Calculations on Ba2BiTaO6 in Pmm2 with r²SCAN+rVV10 yield a computed bandgap energy of 1.99 eV. As measured, Ba2BiTaO6 (R-3) has a band gap of 3.2 eV (film, 40 nm, optical absorption).
Calculations on Ge₅SnN₈ in Pm, no. 6 (+1% biaxial strain parallel to (100), zero out-of-plane strain) with r2SCAN yield a computed bandgap energy of 1.88 eV.
With LDA, we obtain for CoNiO₂ in R-3m, no. 166 (under uniaxial strain of +0.75% in the [0001] direction) a computed bandgap energy of 0.00 eV.
Calculations on BiF₃ in Pnma, no. 62 (-4.5% biaxial strain parallel to (001)) with HSE06@PBE yield a computed bandgap energy of 5.80 eV.
Calculations on Sc₅YN₆ in C2/m, no. 12 (under uniaxial strain of +2% in the [100] direction) with PBEsol yield a computed bandgap energy of 0.00 eV.
With AM05, we obtain for VSnO₄ in Cmmm, no. 65 a computed bandgap energy of 0.00 eV.
Calculations on GeSi₃O₈ in C2, no. 5 (+1% biaxial strain parallel to (001)) with HSE06@PBE yield a computed bandgap energy of 6.80 eV.
With LDA (VWN), we obtain for TiWCN in R3m a computed bandgap energy of 0.00 eV.
With r2SCAN, we obtain for Ca₂TiMnO₆ in Fm-3m, no. 225 (remark: not the ground state) a computed bandgap energy of 1.68 eV.
Calculations on CdZnS2 in P3m1 (+3% biaxial strain in the (0001) plane) with HSE06@PBE yield a computed bandgap energy of 2.21 eV.
Calculations on La₂TaNbO₈ in P2, no. 3 with HSE06 yield a computed bandgap energy of 5.02 eV.
With PBEsol, we obtain for Cd₂InAl₃O₈ in Cm, no. 8 (+4.5% biaxial strain parallel to (001), zero out-of-plane strain) a computed bandgap energy of 0.91 eV.
Calculations on WMoS2Se2 in Pm (-1% biaxial strain in the (001) plane) with HSE06 yield a computed bandgap energy of 1.24 eV. In the lab, WMoS2Se2 (alloy, P63/mmc) shows an optical gap of 1.74 eV (nanostructure, UV-Vis absorbance).
Calculations on Al2NP in P3m1 (-3% biaxial strain in the (0001) plane) with B3LYP yield a computed bandgap energy of 0.41 eV.
Calculations on BaSrTi₂O₆ in Amm2, no. 38 (-2.4% biaxial strain parallel to (001)) with WC yield a computed bandgap energy of 1.99 eV. As measured, Ba0.5Sr0.5TiO3 (alloy, Pm-3m) has an optical gap of 3.05 eV (film, spin-coated at 5500 rpm on Si(100), annealed 850 C, reflectance Tauc plot).
Calculations on Zn4WO7 in F-43m (+2% biaxial strain in the (111) plane) with HSE06@PBE yield a computed bandgap energy of 4.55 eV.
With r2SCAN, we obtain for InGaPAs in R3m, no. 160 (under uniaxial strain of +0.75% in the [0001] direction) a computed bandgap energy of 0.26 eV.
With vdW-DF-C09, we obtain for MgAg₂Al in Fm-3m, no. 225 a computed bandgap energy of 0.00 eV.
Calculations on Ba₃Ti₂PbO₉ in Cmmm, no. 65 with HSEsol yield a computed bandgap energy of 2.73 eV.
With PBEsol, we obtain for ilmenite-type ZnTiO₃ (-2.4% biaxial strain parallel to (11-20)) a computed bandgap energy of 2.97 eV. In experiments on unstrained ZnTiO3 (R-3), the band gap is 3.06 eV.
With HSE06@PBE, we obtain for PbCdSe₂ in P3m1, no. 156 (lattice fixed to that of PbCdS₂) a computed bandgap energy of 0.88 eV.
Calculations on TlBiS₂ in R-3m, no. 166 (P = 2 GPa) with PBE0@PBE yield a computed bandgap energy of 1.20 eV. Experimentally, TlBiS2 (R-3m) at ambient pressure has a band gap of 0.4 eV.
With MS2, we obtain for rutile GeO₂ in P4₂/mnm, no. 136 (-1% biaxial strain parallel to (100)) a computed bandgap energy of 1.67 eV. In the lab, unstrained GeO2 (rutile, P42/mnm) shows an optical gap of 5.35 eV (direct-allowed transition).
Calculations on c-BN (+1% biaxial strain parallel to (001)) with PBE0 yield a computed bandgap energy of 6.34 eV. Measurements on unstrained BN (zincblende, F-43m) find a band gap of 6.4 eV (300 K, indirect).
Calculations on SbFeO₂S in Pmm2, no. 25 with optB88-vdW yield a computed bandgap energy of 0.00 eV.
With LDA, we obtain for a two-dimensional (2D) nanosheet of GeAsSe a computed bandgap energy of 1.83 eV.
Calculations on Li₈SnO₆ in R-3, no. 148 with PBE yield a computed bandgap energy of 4.11 eV.
With PBE0@PBE, we obtain for SnSiO₄ in C2, no. 5 (P = 3 GPa) a computed bandgap energy of 5.37 eV.
Calculations on Cd₃Hg₂S₅ in I-4m2, no. 119 with HSE06 yield a computed bandgap energy of 1.37 eV.
With HSE06, we obtain for zinc blende AlP (+2.4% biaxial strain parallel to (110)) a computed bandgap energy of 2.20 eV. Measurements on unstrained AlP (F-43m) find a band gap of 2.45 eV (300 K, indirect absorption edge).
Calculations on SnPb₅Ge₆ in P-4m2, no. 115 with r2SCAN yield a computed bandgap energy of 0.00 eV.
With PW91, we obtain for CdAl₂Se₂Te₂ in P1, no. 1 a computed bandgap energy of 0.49 eV.